Comparing methods with experiment: band gap

### low-temperature phase MnBi
| source | value | notes |
|---|---|---|
| r2SCAN+rVV10 | 0.00 eV | calculated |
| r²SCAN | 0.00 eV | calculated |
| GGA-PBEsol | 0.00 eV | calculated |
| rSCAN | 0.00 eV | calculated |
| optB88-vdW | 0.00 eV | calculated |
| experiment | 0 eV | low-temperature phase, NiAs type, metallic, no gap |

### Mn5Ge3 (P63/mcm)
| source | value | notes |
|---|---|---|
| GGA-PBEsol | 0.00 eV | calculated |
| r²SCAN | 0.00 eV | calculated |
| AM05 | 0.00 eV | calculated |
| WC | 0.00 eV | calculated |
| GGA-PBE | 0.00 eV | calculated |
| experiment | 0 eV | metallic, no gap |

### UCo2Ge2 (I4/mmm)
| source | value | notes |
|---|---|---|
| rVV10 | 0.00 eV | calculated |
| r²SCAN | 0.00 eV | calculated |
| DFT-LDA | 0.00 eV | calculated |
| HSE | 0.00 eV | calculated |
| GGA-PBEsol | 0.00 eV | calculated |
| experiment | 0 eV | LT, ThCr2Si2 type, a metal, no gap |

### GdBi2O4Cl (P4/mmm)
| source | value | notes |
|---|---|---|
| r²SCAN | 1.79 eV | calculated |
| HSE | 2.35 eV | calculated |
| PBE0 | 3.04 eV | calculated |
| GGA-PBEsol | 0.77 eV | calculated |
| GGA-PBE | 1.22 eV | calculated |
| experiment | 2.34 eV | powder, diffuse reflectance |

### ScRh2 (Fd-3m)
| source | value | notes |
|---|---|---|
| r²SCAN | 0.00 eV | calculated |
| experiment | 0 eV | Laves, a metal, no gap |

### UPt5 (F-43m)
| source | value | notes |
|---|---|---|
| HSE | 0.00 eV | calculated |
| GGA-PBEsol | 0.00 eV | calculated |
| r²SCAN | 0.00 eV | calculated |
| r2SCAN-L | 0.00 eV | calculated |
| HISS | 0.00 eV | calculated |
| experiment | 0 eV | AuBe5 type, C15b, a metal, no gap |

### UPt2Ge2 (P4/nmm)
| source | value | notes |
|---|---|---|
| GGA-PBEsol | 0.00 eV | calculated |
| DFT-LDA | 0.00 eV | calculated |
| LDA+SOC | 0.00 eV | calculated |
| HSE | 0.00 eV | calculated |
| r²SCAN | 0.00 eV | calculated |
| experiment | 0 eV | CaBe2Ge2 type, a metal, no gap |

### CeNiAsO (P4/nmm)
| source | value | notes |
|---|---|---|
| HSE | 0.00 eV | calculated |
| r²SCAN | 0.00 eV | calculated |
| experiment | 0 eV | metallic, no gap |

### tetragonal TlInSe2
| source | value | notes |
|---|---|---|
| GGA-PBE | 0.69 eV | calculated |
| DFT-LDA | 0.22 eV | calculated |
| PBE0 | 1.85 eV | calculated |
| GW (G₀W₀@r2SCAN) | 1.55 eV | calculated |
| GGA-PBEsol | 0.40 eV | calculated |
| experiment | 1.1 eV | - |

### Rh2P (Fm-3m)
| source | value | notes |
|---|---|---|
| LDA (VWN) | 0.00 eV | calculated |
| GGA-PBE | 0.00 eV | calculated |
| r²SCAN | 0.00 eV | calculated |
| GGA-PBEsol | 0.00 eV | calculated |
| vdW-DF-cx | 0.00 eV | calculated |
| experiment | 0 eV | C1, a metal, no gap |

### cubic Laves phase YCo2 (Fd-3m)
| source | value | notes |
|---|---|---|
| PBEsol+DMFT | 0.00 eV | calculated |
| GGA-PBE | 0.00 eV | calculated |
| HSE | 0.00 eV | calculated |
| r²SCAN | 0.00 eV | calculated |
| DFT-LDA | 0.00 eV | calculated |
| experiment | 0 eV | a metal, no gap |

### SrPd2Ge2 (I4/mmm)
| source | value | notes |
|---|---|---|
| MS2 | 0.00 eV | calculated |
| DFT-LDA | 0.00 eV | calculated |
| PW91 | 0.00 eV | calculated |
| r²SCAN | 0.00 eV | calculated |
| GGA-PBE | 0.00 eV | calculated |
| experiment | 0 eV | a metal, no gap |